| Crystal | Space group | Functional | Average volume per atom [Å³ per atom] | lab value |
|---|---|---|---|---|
| indium nitride | F-43m | r²SCAN | 15.6 | InN (P63mc): volume = 15.39 Å³/atom (diffraction) |
| NaMgBN<sub>2</sub> | I-4m2 | BLYP | 15.3 | - |
| LiSr<sub>2</sub>NS | P4/mmm | TPSS | 20.9 | - |
| YPd<sub>5</sub>Sn | P4/mmm | HISS | 17.9 | - |
| PbZn3S4 | I-42m | PET-MAD-S 1.6 (machine-learned potential) | 22.8 | - |
| K2Na4BiAs | Pmm2 | Hartree-Fock | 36.3 | - |
| Sc6TaVO2 | Fm-3m | PBEsol | 16.6 | - |
| PdCuNiSn<sub>2</sub> | P3m1 | HISS | 17.1 | - |